Crystal & Space group & Case & Theory & Remark & E$_f$ [eV/atom] & experiment \\
\hline
tetragonal AlInP$_2$ & I$\bar{4}$2d & - & vdW-DF2 & - & -0.56 & - \\
cubic In$_3$Yb & Pm$\bar{3}$m & - & HSE06+D3 & - & -0.46 & - \\
CsCl-type thallium monobromide & Pm$\bar{3}$m & - & vdW-DF2 & - & -0.97 & formation enthalpy -172 kJ/mol (298 K) \\
monoclinic VLaI$_5$O$_{16}$ & P2$_1$/c & - & PBE+D3 & - & -0.99 & - \\
tetragonal dicobalt boride & I4/mcm & - & vdW-DF3-opt2 & - & -0.24 & - \\
YCrO4 & I41/amd & - & r2SCAN meta-GGA & - & -2.84 & - \\
rock-salt lithium bromide & Fm$\bar{3}$m & - & r²SCAN+D4 & - & -1.74 & formation enthalpy -350.2 kJ/mol (298 K) \\
AgInTe2 & I-42d & - & r²SCANh & - & -0.42 & formation enthalpy -115.1 kJ/mol (powder, 298 K, solid-state EMF at 420-489 K) \\
beta-selenium(IV) chloride & - & - & GGA-PBE & it relaxed far from the starting structure & -0.39 & formation enthalpy -45.1 kcal/mol, or -0.391 eV/atom (298 K) \\
marcasite-type OsAs$_2$ & - & - & rev-vdW-DF2 & - & -0.19 & - \\
cubic ZnLi$_2$Ge & F$\bar{4}$3m & - & B3LYP & - & -0.38 & - \\
B2 titanium nickelide & - & single point on the r2SCAN geometry & RPA & from hcp Ti & -0.33 & formation enthalpy -62.19 kJ/mol (solution calorimetry in liquid Al) \\
antifluorite dipotassium monoxide & Fm$\bar{3}$m & - & HSEsol & - & -1.04 & formation enthalpy -86.4 kcal/mol (anti-fluorite, 298 K) \\
α-nickel sulphide & - & - & r²SCAN+D4 & - & -0.51 & formation enthalpy -92.8 kJ/mol (NiAs type, 298 K) \\
Ba5Ta4O15 & P-3m1 & - & r2SCAN meta-GGA & - & -3.29 & - \\
spinel cadmium iron oxide & Fd$\bar{3}$m & - & PBE+U & - & -1.54 & formation enthalpy -1065 kJ/mol (298 K) \\
alpha-beryllium dihydride & - & - & r²SCAN+D3 & - & -0.08 & BeH2 (phase not stated): formation enthalpy -19.3 kJ/mol, or -0.0667 eV/atom \\
K2CuIn3Se6 & C2/c & - & MS2 & - & -0.75 & - \\
hexagonal Pd$_2$Ge & - & - & PET-MAD (a learned potential that was trained on r²SCAN), at its own relaxed structure and not DFT's & - & -0.52 & - \\
cubic La$_3$Te$_4$ & I$\bar{4}$3d & - & r²SCAN+rVV10 & - & -1.87 & - \\
1T-stannic sulfide & - & - & HSE06+D3 & - & -0.52 & formation enthalpy -167 kJ/mol (298 K) \\
Na2MoO4 & Fd-3m & - & rev-vdW-DF2 & - & -2.19 & formation enthalpy -1468 kJ/mol (298.15 K, solution calorimetry) \\
tetragonal K$_2$CeP$_2$O$_8$ & I4$_1$/amd & - & r2SCAN meta-GGA & - & -2.79 & - \\
thortveitite-type dimanganese diphosphate & - & - & r2SCAN meta-GGA & - & -2.34 & - \\